Calculated properties

Crystal & Symmetry & System & Functional & Remark & Result & measured \\
\hline
Cu2CdGeS4 & I-42m & - & DFT (r2SCAN) & - & mean atomic volume 19.8 Å³ per atom & Cu2CdGeS4 (Pmn21): volume 19.85 Å³/atom (diffraction) \\
AlBTa & #63 & - & hybrid DFT (HSE06) & - & mean atomic volume 12.4 Å³ per atom & - \\
GeMgN4Sc2 & #121 & same cell size and shape as MgSc2SiN4 & DFT (r2SCAN) & - & average nearest-neighbor distance ⟨dNN⟩ 1.941 Å; average distance from the Ge site to its 4 nearest neighbors 1.864 Å & - \\
C2CaN2Se2 & #15 & uniaxial strain ∥ [010]: +3.6% & hybrid DFT (HSE06) & - & longest center-to-vertex distance in the N coordination polyhedron 1.171 Å & - \\
Ag2In2LaMg & #164 & - & DFT (r2SCAN) & - & mean atomic volume 23.9 Å³ per atom & - \\
ordered Rb0.5K0.5Se3 & #12 & - & DFT (r2SCAN) & - & electronic DOS in a window of about ±0.2 eV centered on the Fermi energy 0.919 states/eV per atom & - \\
La4TeSe3Cl4 & Fmm2 & - & SevenNet-0+D3(BJ) (machine-learned potential) & - & E_f -2.17 eV atom⁻¹ & - \\
Hf2O7Pb3 & #139 & same cell size and shape as Ba3Hf2O7 & DFT (r2SCAN) & - & lowest Γ-point phonon frequency excluding acoustic modes (imaginary reported as negative) -120.4 cm⁻¹ & - \\
InMgPdTi & #99 & - & vdW-DF & - & E_f -0.35 eV atom⁻¹ & - \\
Ir2NbTiY & #119 & - & r2SCAN+D3(BJ)-ATM & - & electronic DOS in a window of about ±0.2 eV centered on the Fermi energy 0.644 states/eV per atom & - \\
MgP & P-62m & - & r2SCAN+D4 & - & electronic DOS in a window of about ±0.4 eV centered on the Fermi energy 0.179 states/eV per atom & - \\
tetragonal AgInSe2 & - & ε_biax = +1.5% in the (110) plane & DFT (r2SCAN) & without LO-TO splitting & highest optical phonon frequency at Γ 202 cm⁻¹ & unstrained AgInSe2 (I-42d): highest zone-centre phonon 219 cm⁻¹ (single crystal, polarised far-infrared reflectivity at room temperature) \\